TiNbSi4 (space group F222) by PBE → average volume per atom 14 A^3/atom
orthorhombic Ni₄GeSi (space group No. 59) by PBE → average volume per atom 11 A^3/atom
MoFeNi2 (space group Pmmm) by PBEsol → average volume per atom 12 A^3/atom
CdZn2Te3 (space group P63mc) by PBE+D3(BJ) → average volume per atom 30 A^3/atom
tetragonal Ga₅P₃As₂ (space group No. 119) by PBEsol → average volume per atom 21 A^3/atom
hexagonal KCaCO₃F (space group No. 187) by r²SCAN → average volume per atom 14 A^3/atom [lab value: volume = 14.34 Å³/atom (295 K, diffraction)]
monoclinic Fe₅Ni₂ intermetallic (space group No. 12), biaxially strained by -1.2% in the (001) plane by PBE → average volume per atom 11 A^3/atom
orthorhombic CoMoO₃F₂ (space group No. 63) by PBE+U → average volume per atom 13 A^3/atom
SnPtS2Se2 (space group P3m1) by optB88-vdW → average volume per atom 23 A^3/atom
Tl2Co2B2O7 (space group P-31c) by PBE+U → average volume per atom 14 A^3/atom
tetragonal hafnium oxide by PBE → average volume per atom 11 A^3/atom [lab value: HfO2 (P21/c): volume = 11.53 Å³/atom (diffraction)]
Ba3SrO4 (space group Pm-3m), +4.5% uniaxial strain along [001] by PBE → average volume per atom 21 A^3/atom
orthorhombic Pb₃ZrTi₂O₉ (lead zirconium titanium oxide) (space group No. 25), biaxially strained by -1% in the (001) plane by SevenNet-0+D3(BJ) (machine-learned potential) → average volume per atom 14 A^3/atom
WO3 (space group P4/nmm), +1.6% biaxial strain in the (001) plane by WC → average volume per atom 14 A^3/atom [lab value: unstrained WO3 (P4/nmm): volume = 13.83 Å³/atom (diffraction)]
tetragonal LaNbSe₄ (lanthanum niobium selenide) (space group No. 115), external pressure of 1.5 GPa by PBEsol → average volume per atom 24 A^3/atom
cubic lanthanum arsenide (LaAs) (space group No. 216) by LDA → average volume per atom 37 A^3/atom [lab value: LaAs (Fm-3m): volume = 29.09 Å³/atom (diffraction)]
La4BiSb (space group Cmmm) by PBE → average volume per atom 34 A^3/atom
ScInN2 (space group P4/mmm), -0.5% uniaxial strain along [110] by PBEsol → average volume per atom 12 A^3/atom
TaWSi4 (space group Cmmm) by r²SCAN → average volume per atom 14 A^3/atom
CuAu-ordered InGaSb₂ by LDA → average volume per atom 30 A^3/atom
trigonal CaMn₂PAs (space group No. 156), external pressure of 8 GPa by r2SCAN+rVV10 → average volume per atom 18 A^3/atom
alpha-tin monoxide, biaxially strained by +1.6% in the (001) plane by revPBE+D3(BJ) → average volume per atom 18 A^3/atom [lab value: unstrained SnO (P4/nmm): volume = 17.48 Å³/atom (diffraction)]
monoclinic PdNi₃Si₄ (palladium nickel silicide) (space group No. 6), [100] axis strained uniaxially by +1% by PBE → average volume per atom 13 A^3/atom
WVC2 (space group Pmm2), -2.25% biaxial strain in the (100) plane by vdW-DF-C09 → average volume per atom 9 A^3/atom
monoclinic bismuth antimonide (BiSb) (space group No. 11) by MACE-MPA-0 (machine-learned potential) → average volume per atom 35 A^3/atom
zinc-blende SiGe by PET-MAD-S 1.6 (machine-learned potential) → average volume per atom 21 A^3/atom
tetragonal nickel trialuminide (NiAl₃) (space group No. 139) by BLYP → average volume per atom 15 A^3/atom
hexagonal HgZnTe₂ (mercury zinc telluride) (space group No. 186) by PBEsol → average volume per atom 31 A^3/atom
cubic perovskite calcium zirconate by revPBE → average volume per atom 14 A^3/atom [lab value: volume = 12.99 Å³/atom (diffraction)]
ZnCdO2 (space group P4/mmm) by RPBE → average volume per atom 12 A^3/atom
tetragonal Fe₂CoNi intermetallic (space group No. 123), biaxially strained by +1% in the (001) plane by PET-OMat-S (machine-learned potential) → average volume per atom 12 A^3/atom
orthorhombic Cd₂ZnTe₃ (cadmium zinc telluride) (space group No. 44) by SevenNet-0+D3(BJ) (machine-learned potential) → average volume per atom 32 A^3/atom